[DFT (PBEsol)] barium metaniobate [C2/m], with the lattice vectors of SrNb2O6: calculated energy gap = 3.19 eV [observed: unstrained BaNb2O6 (C2221): band gap = 3.77 eV (powder, diffuse reflectance)]
[AM05] wurtzite AlAs [P63mc], -2.4% uniaxial strain along [0001]: mean atomic volume = 22.7 Å3/atom [observed: unstrained AlAs (F-43m): volume = 22.67 Å³/atom (diffraction)]
[DFT (PBEsol)] Ba3AlO4F [I4/mcm] (remark: without LO-TO splitting): top zone-centre optical mode = 686 1/cm
[Buckingham (force field)] anatase titania, -0.8% biaxial strain parallel to (001): ΔE vs. the undeformed cell = 1.964 meV per atom, average in-plane normal stress (+ tensile, − compressive) = -3.502 GPa
[MACE-MPA-0 (machine-learned potential)] K2RbOBr [P4/mmm]: formation energy = -1.42 eV per atom
[DFT (PBEsol)] NaRb2TlCl6 [R-3] (remark: without LO-TO splitting): top zone-centre optical mode = 260 1/cm
[DFT (PBEsol)] NbVIr2O8 [Immm]: calculated energy gap = 0.00 eV
[optPBE-vdW] Mn2AlGe [I4mm], uniaxially strained by +2% along [110]: mean atomic volume = 13.9 Å3/atom
[DFT (r2SCAN)] CsCo2P2 [I4/mmm], -1.6% uniaxial strain along [001]: mean atomic volume = 19.4 Å3/atom
[hybrid DFT (HSE06)] ScPtGa [P-6m2]: D(E) averaged from about 0.2 eV below to about 0.2 eV above E_F = 0.445 states/eV per atom, average electron speed at the Fermi level = 5.348 10⁵ m/s, G_Hill = 44.00 GPa, polycrystalline Young's modulus (Hill) = 117.3 GPa, elastic stiffness constant C11 = 250.9 GPa, elastic stiffness constant C12 = 154.3 GPa
[AM05] KRhTe2 [P-3m1] (remark: without LO-TO splitting): top zone-centre optical mode = 206 1/cm
[optB86b-vdW] gold [Fm-3m], uniaxially strained by -0.75% along [111] (remark: doubtful: the k-mesh, or the interpolation on it, may be too coarse): ΔE vs. the undeformed cell = -0.095 meV per atom, uniaxial tensile stress (negative in compression) = -0.014 GPa
[AM05] In2Ga2AlP5 [R3m]: m_h* (harmonic average over directions) = 0.218 m0
[BEEF-vdW] Y3InN [Pm-3m], +1.5% biaxial strain parallel to (001): mean atomic volume = 23.0 Å3/atom
[DFT-LDA] P4Te3 [R-3m] (remark: without LO-TO splitting): top zone-centre optical mode = 321 1/cm
[DFT (PBEsol)] Sr4CdCuP2As2 [Pm] (remark: without LO-TO splitting): top zone-centre optical mode = 346 1/cm